Computed values

Na7Co2O6 (#15); r2SCAN; site-resolved spin magnetic moment of Co: 2.50 μB
Ru2Ge3 (#116), based on the r2SCAN crystal structure; CAM-B3LYP; calculated band-gap energy: 3.06 eV; vs observed: band gap = 0.34 eV (tetragonal high-temperature phase, high-temperature phase, gap derived from resistivity, resistivity vs temperature)
antifluorite magnesium germanide (#225); revPBE+D3; longitudinal wave velocity v_l: 6.14 km s⁻¹; transverse speed of sound: 3.88 km s⁻¹; Debye characteristic temperature: 463 K; vs observed: Debye temperature = 363 K (300 K)
CaB3O3(OH)5·4H2O (P21/c); BLYP; second-order elastic constant C33: 43.6 GPa; second-order elastic constant C44: 13.6 GPa; second-order elastic constant C66: 13.8 GPa
Sr-åkermanite (strontium magnesium disilicate) (#113), based on the r2SCAN crystal structure; HSE06 with spin-orbit coupling; calculated band-gap energy: 6.32 eV; vs observed: optical gap = 7.29 eV (powder, 10 K, host exciton peak in synchrotron VUV excitation spectrum)
InPS4 (I-4); rev-vdW-DF2; calculated E_g^dir: 2.33 eV; vs observed: band gap = 3.44 eV
2H-molybdenum diselenide; r2SCAN; second-order elastic constant C33: 20.5 GPa; second-order elastic constant C44: 7.6 GPa; second-order elastic constant C66: 64.8 GPa; vs observed: C33 = 54.9 GPa (femtosecond pump-probe), C44 = 18.8 GPa (single crystal, micro-Brillouin light scattering), C66 = 71 GPa (single crystal, micro-Brillouin light scattering)
Bi12GeO20 (I23); r2SCAN; static relative permittivity: 37.5; vs observed: static permittivity = 38 (point group 23, single crystal)
Cs2SnI6 (Fm-3m); r²SCAN+rVV10 (remark: without LO-TO splitting); maximum zone-center phonon frequency (no LO-TO splitting): 162 cm-1
Sc2Al (#194); PBEsol; V/N: 20.7 Å³/atom
FeB-type YPt (#62); PET-MAD (a learned potential that was trained on r²SCAN), at its own relaxed structure and not DFT's; V/N: 22.0 Å³/atom
alpha-tin selenide; r2SCAN; E_iso: 39.0 GPa; second-order elastic constant C11: 40.9 GPa; second-order elastic constant C12: 9.4 GPa; second-order elastic constant C13: 12.4 GPa; second-order elastic constant C33: 26.5 GPa; second-order elastic constant C44: 28.9 GPa; vs observed: Young's modulus = 39 GPa (α)